Simulation summary

| crystal | space group | system | measured | method | remark | result |
|---|---|---|---|---|---|---|
| Ba2NF | P-3m1 | - | - | r²SCAN | - | electron effective mass m* 0.64 m₀ |
| NbSe2 | P63/mmc | - | - | r2SCAN+rVV10 | - | heat of formation -0.97 eV per atom |
| MoReS₂Se₂ | P6̄m2 | +1.5% biaxial (0001) strain at constant perpendicular cell length | - | r2SCAN+rVV10 | - | DOS within ~0.2 eV of EF 0.591 states/eV per atom |
| Ba2FeTaO6 | Fm-3m | - | - | optB88-vdW | - | max. atomic spin moment ms 3.950 μB |
| Ge₅Se₄Te | C2/m | at 1 GPa | - | r²SCAN | doubtful: the gap is so narrow that the bands may be crossed or inverted | calculated bandgap energy 0.12 eV |
| MgCdS2 | R-3m | -0.75% biaxial strain in the (0001) plane | - | PBE0@PBE | - | calculated minimum vertical band gap 3.255 eV |
| MgAgAs-type LuAuSn | - | at 2 GPa | - | MACE-MPA-0 (machine-learned potential) | without LO-TO splitting | highest optical phonon frequency at Γ 145 1/cm |
| Sn₄C₃Ge | P3m1 | biaxial ε∥ = -3.6%, (112̄0) plane | - | LDA | - | V/N 16.9 Å³/atom |
| TaNbO₄ | Cmmm | - | - | r²SCAN | - | DOS within ~0.2 eV of EF 0.460 states/eV per atom |
| Ga2PSb | P-4m2 | +3% biaxial strain in the (001) plane, other dimensions held | - | HSEsol | - | calculated bandgap energy 0.64 eV |
| Pb₂BiTaO₆ | R3̄ | -2% uniaxial deformation along [112̄0] | - | GGA-PBE | - | energy difference ΔE with respect to the unstrained lattice 1.993 meV per atom; stress along the uniaxial loading direction (positive for tension) -1.900 GPa |
| Al2TeSe | R3m | - | - | PET-OMAD-S+D3(BJ) (machine-learned potential) | - | K0 36 GPa |
| full-Heusler FeCo₂In | - | - | - | TPSS | doubtful | DOS within ~0.2 eV of EF 0.315 states/eV per atom; electron spin polarization in an energy window around EF 28.78 % |
| GeBiSbS₄ | - | atomically thin sheet | - | WC | doubtful | electron affinity (EA) 5.16 eV |
| Mo₂S₃Se | P3m1 | biaxial ε∥ = +1.5%, (0001) plane | - | GGA-PBEsol | - | hole effective mass (harmonic mean over directions) 0.706 m₀ |
| beta-Si₃N₄ | P6₃/m | biaxial ε∥ = -0.8%, (0001) plane | unstrained Si3N4 (amorphous): band gap 5.0 eV (approximate value) | GGA-PBEsol | - | calculated bandgap energy 4.03 eV |
| zinc blende AlP | F4̄3m | biaxial ε∥ = -0.8%, (001) plane | - | GGA-PBE | - | electron effective mass m* 0.33 m₀ |
| NaMgNdHg | F4̄3m | -1% uniaxial deformation along [001] | - | GGA-PBE | not the ground state | magnetic moment 0.98 μB/atom |
| Nb₂ZrMoO₈ | Pmm2 | -3% uniaxial deformation along [010] | - | r2SCAN+rVV10 | - | DOS within ~0.4 eV of EF 0.817 states/eV per atom |
| Pb3ZrHf2O9 | Amm2 | - | - | GGA-PBEsol | - | hole effective mass (harmonic mean over directions) 0.562 m₀ |
| antifluorite Rb2Se | Fm-3m | - | volume 42.97 Å³/atom (diffraction) | r²SCAN | - | V/N 43.5 Å³/atom |
| cubic perovskite CaHfO3 | Pm-3m | at 6 GPa | - | GGA-PBE | - | electron effective mass m* 0.51 m₀ |
| open-framework Si (Si24) | Cmcm | - | Si (Fd-3m): volume 20.02 Å³/atom (diffraction) | GFN1-xTB (tight binding) | - | V/N 23.7 Å³/atom |
| CSi₃ | P4̄m2 | - | - | GGA-PBEsol | - | DOS within ~0.2 eV of EF 0.144 states/eV per atom |
| PbCdSeTe | R3m | - | - | LDA | doubtful: it includes the strain energy of another functional's geometry | heat of formation -0.37 eV per atom |
| PbSi₅C₆ | Cm | - | - | HSE06@PBE | - | calculated minimum vertical band gap 1.876 eV |
| Hf2SnGeO8 | Cmmm | - | - | MACE-MPA-0 (machine-learned potential) | without LO-TO splitting | highest optical phonon frequency at Γ 750 1/cm |
| WMoS₄ | - | atomically thin sheet, uniaxial Δa/a0 = +1%, with a the shortest lattice vector | - | GGA-PBEsol | - | in-plane strain perpendicular to the loading direction -0.219 % |
| NaTlO | P6₃mc | biaxial ε∥ = +0.5%, (0001) plane | - | PET-OMat-S (machine-learned potential) | - | energy difference ΔE with respect to the unstrained lattice 0.257 meV per atom; mean in-plane normal stress in the tension-positive convention 0.382 GPa |
| CsMg₂V₃O₁₀ | P4/mmm | - | - | PBE+U | - | calculated band gap on the k-point mesh, which may exceed the true gap (0 if below 0.1 eV) 0.00 eV |
| W3ReSe8 | P-6m2 | - | - | r²SCAN | doubtful: it includes the strain energy of another functional's geometry | heat of formation -0.47 eV per atom |
| CoFe | R3̄m | - | CoFe (Pm-3m): volume 11.66 Å³/atom (diffraction) | PET-OMat-S (machine-learned potential) | - | V/N 11.3 Å³/atom |